DFT results

Task: estimate the r2SCAN result for Ni₃LuB₂ in P6/mmm, hexagonal.
Answer: B_0 211 GPa

Task: estimate the HSEsol result for CsLaHfO4 in Pnma.
Answer: cell volume per atom 16 Å³/atom

Task: estimate the r²SCAN+rVV10 result for AgTlP₂S₆ in C2, monoclinic.
Answer: cell volume per atom 22 Å³/atom

Task: estimate the r2SCAN result for BaCu2O2 in I-42d.
Answer: ΔE_f -1.4 eV atom⁻¹

Task: estimate the r²SCAN+D4 result for AlScCO in R3̄m, rhombohedral.
Answer: ΔE_f -1.9 eV atom⁻¹

Task: estimate the r2SCAN result for BNT in P4mm, tetragonal.
Answer: net magnetization 0.0 μ_B/atom

Q: What does r2SCAN give for Rb2PdC2 in P-3m1?
A: The cell volume per atom is 26 Å³/atom.
Experiment gives it a volume of 26.30 Å³/atom (diffraction).

Q: What does r²SCAN+U give for dicalcium ferrite in Pmmm, orthorhombic?
A: The ΔE_f is -2.4 eV atom⁻¹.
In experiments on Ca2Fe2O5 (Pnma), the formation enthalpy is -511.3 kcal/mol (298 K).

Q: What does r2SCAN give for NaIO3 in Pnma?
A: The ΔE_f is -1.0 eV atom⁻¹.
Experimentally, it has a formation enthalpy of -481.8 kJ/mol (298.15 K, National Bureau of Standards evaluation of thermochemical measurements).

Task: estimate the r²SCAN+U+rVV10 result for MoS₂Br₁₂ in C2/m, monoclinic.
Answer: ΔE_f -0.2 eV atom⁻¹

Q: What does r²SCAN+rVV10 give for thallic chloride in C2/m, monoclinic?
A: The cell volume per atom is 28 Å³/atom.

Task: estimate the r2SCAN result for BaCu6S4 in I4/mmm.
Answer: cell volume per atom 16 Å³/atom

Q: What does HSE06 give for CuAgI₂ in P4̄m2, tetragonal?
A: The calculated E_g (direct) is 2.43 eV.

Task: estimate the r²SCAN+rVV10 result for Ca₃Na₂Sb₄ in P2₁/c, monoclinic.
Answer: energy above the convex hull of competing phases 21 meV/atom

Task: estimate the r2SCAN result for OsZr₅C₃ in P4/mmm, tetragonal.
Answer: ΔE_f -0.8 eV atom⁻¹

Task: estimate the G0W0 with the Bethe-Salpeter equation (from r²SCAN) result for PdSr₂O₃ in Immm, orthorhombic.
Answer: lowest zero-momentum exciton energy E_X (G0W0/BSE) 2.05 eV and calculated excitonic binding energy entering the optical bandgap 0.50 eV

Task: estimate the r2SCAN result for CuDySb₂ in P4/nmm, tetragonal (remark: 4f moments left out).
Answer: net magnetization 0.0 μ_B/atom

Task: estimate the r2SCAN result for CuGd₂Sb₂ in P6₃/mmc, hexagonal.
Answer: cell volume per atom 25 Å³/atom

Q: What does r2SCAN give for V₃TiC₄ in Pm3̄m, cubic?
A: The B_0 is 306 GPa.

Task: estimate the r²SCAN+D4 result for Au4BrCl3 in Pmm2.
Answer: net magnetization 0.0 μ_B/atom

Q: What does r²SCAN+rVV10 give for K2Ba(OH)2S·6H2O in P4mm?
A: The calculated E_g is 4.0 eV.

Task: estimate the r²SCAN+rVV10 result for CsRbCd2I6 in P63/mmc.
Answer: cell volume per atom 41 Å³/atom

Q: What does r²SCAN+rVV10 give for tetragonal caesium lead bromide?
A: The Pb-s weight at the VB edge is 27 %.

Task: estimate the r2SCAN result for CuCs₃Br₂F₃ in C2/m, monoclinic.
Answer: maximum on-site magnetic moment 0.69 μB, saturation magnetisation μ_0M_s 0.00 T and energy by which FM order is favored over the best competing order -52 meV per magnetic atom